Calculated properties

Formula & Symmetry & Case & Method & Remark & Result & experiment \\
\hline
GeHInSr & P3m1, No. 156 & - & LAK & - & mean electron effective mass 0.28 electron masses & - \\
Cu2OSe & Cc, No. 9 & - & BEEF-vdW & - & computed band gap 0.00 eV & - \\
GaTi3Zn2 & P4/mmm, No. 123 & - & GGA-PBEsol & - & density of states within about 0.2 eV of the Fermi level 0.956 states/eV per atom; shear modulus (Hill average) 55.65 GPa; Young's modulus (Hill average) 145.3 GPa; elastic constant C11 154.0 GPa; elastic constant C12 110.4 GPa; elastic constant C13 105.3 GPa & - \\
cesium bromodichloride (CsBrCl2) & R-3m, No. 166 & - & HSE & - & mean electron effective mass 0.95 electron masses & - \\
Ti2W & I4/mmm & +3% biaxial strain in the (001) plane & GGA-PBEsol & - & density of states within about 0.2 eV of the Fermi level 1.791 states/eV per atom; mean Fermi velocity 2.486 10⁵ m/s; energy relative to the unstrained cell 15.82 meV/atom; mean in-plane stress, positive in tension 4.474 GPa & - \\
Hf3S4Se2 & P3m1, No. 156 & - & rVV10 & - & volume 23.7 Å³ per atom & - \\
silver zinc phosphate (AgZnPO4) & I-4, No. 82 & - & HSE & - & computed band gap 3.81 eV & - \\
Al2GaN4Sc & P4mm, No. 99 & under 4 GPa & PET-MAD-S 1.6 (machine-learned potential) & - & volume 9.2 Å³ per atom & - \\
BaCaO6RaSe & F-43m, No. 216 & - & GGA-PBEsol & - & computed smallest direct gap 2.200 eV & - \\
chalcopyrite copper thiogallate & - & -3% uniaxial deformation along [110], cell otherwise fixed & HSE & - & lowest optical phonon at the zone centre (negative if imaginary) 79.01 cm⁻¹ & - \\
In3Ru2Ta3 & P-62m, No. 189 & - & GGA-PBEsol & doubtful & resistivity at 300 K 186.3 μΩ cm & - \\
PbRhF6 & R-3 & - & GGA-PBEsol & - & transverse speed of sound in a polycrystal 1.321 km/s; elastic Debye temperature 173.4 K & - \\
O6Ru2Sr & P-31m, No. 162 & - & r²SCAN & - & volume 13.6 Å³ per atom & - \\
Al2InLi3Y6 & Immm, No. 71 & - & HSE12s & - & computed band gap 0.00 eV & - \\
Si2TiZr & Pmn21, No. 31 & - & rMS-RPBEl & - & computed band gap 0.00 eV & - \\
AsTa2 & P-62m, No. 189 & - & BEEF-vdW & - & density of states within about 0.2 eV of the Fermi level 0.494 states/eV per atom & - \\
B2MgO6Si & R-3, No. 148 & - & r²SCAN & - & lowest optical phonon at the zone centre (negative if imaginary) 300.2 cm⁻¹; mean lattice thermal conductivity at 300 K 25.97 W/(m K); lattice thermal conductivity across the c axis at 300 K 30.50 W/(m K); lattice thermal conductivity along the c axis at 300 K 16.91 W/(m K); mean lattice thermal conductivity at 300 K with a single isotope of each element 26.75 W/(m K) & - \\
As2ScY & R-3m, No. 166 & lattice fixed to that of YScSb2 & DFT-LDA & - & density of states within about 0.2 eV of the Fermi level 0.131 states/eV per atom & - \\
GeN4Sc2Zn & I-4, No. 82 & +1.6% (110) biaxial strain & MACE-MPA-0 (machine-learned potential) & - & energy relative to the unstrained cell 4.060 meV/atom; mean in-plane stress, positive in tension 3.138 GPa & - \\
AlCl6Sc & C2, No. 5 & - & r²SCAN+D3(BJ) & without LO-TO splitting & highest zone-center phonon frequency 399 cm⁻¹ & - \\
I8BrCl3 & P1 & -0.75% biaxial strain in the (100) plane & DD-r²SCANH & - & computed smallest direct gap 2.673 eV & - \\
CuPt5 & Cmmm, No. 65 & - & r²SCAN & - & lowest optical phonon at the zone centre (negative if imaginary) 93.07 cm⁻¹ & - \\
BaN2O4SrTa2 & I4mm, No. 107 & - & HSE & - & computed band gap 2.64 eV & BaN2O4SrTa2 (alloy, Pm-3m): band gap 1.95 eV (diffuse reflectance) \\
strontium zincate (SrZnO2) & P4/mmm, No. 123 & - & GGA-PBEsol & - & elastic constant C33 162.2 GPa; elastic constant C44 40.47 GPa; Poisson's ratio (Hill average) 0.273; longitudinal speed of sound in a polycrystal 5.771 km/s; transverse speed of sound in a polycrystal 3.223 km/s; elastic Debye temperature 447.0 K & - \\
AlCl6La & Fm-3m, No. 225 & - & EV93 & - & computed smallest direct gap 3.639 eV & - \\
AuGaPd2Sn & P3m1, No. 156 & - & MACE-MPA-0 (machine-learned potential) & doubtful: the cell is unstable against strain in DFT & elastic constant C11 114.0 GPa; elastic constant C12 88.96 GPa; elastic constant C13 66.68 GPa; elastic constant C33 173.1 GPa; elastic constant C44 -19.12 GPa & - \\
Au2HfZr & P4mm, No. 99 & - & r²SCAN+SOC & - & computed band gap 0.00 eV & - \\
Mg2CdP2 & P3m1 & - & MN15 & - & computed band gap 3.06 eV & - \\
CuMg4Si & I422, No. 97 & - & HSE12 & - & density of states within about 0.2 eV of the Fermi level 0.289 states/eV per atom & - \\
MgSnTe2 & P3m1, No. 156 & - & PBEsol+SOC & doubtful & mean electron effective mass 0.30 electron masses & - \\
InMg3Ni2Rh2 & Fmmm, No. 69 & (100) plane strained biaxially by +3%, remaining dimensions unchanged & r²SCAN & - & density of states within about 0.2 eV of the Fermi level 0.250 states/eV per atom; energy relative to the unstrained cell 21.49 meV/atom; mean in-plane stress, positive in tension 7.349 GPa & - \\
CsKNa2Te2 & P4mm, No. 99 & - & r²SCAN & - & density 3.434 g/cm³; mean distance to the nearest neighbour 3.356 Å; lattice constant a 5.198 Å; lattice constant c 8.466 Å; mean distance from the Te site to its 4 nearest neighbours 3.144 Å & - \\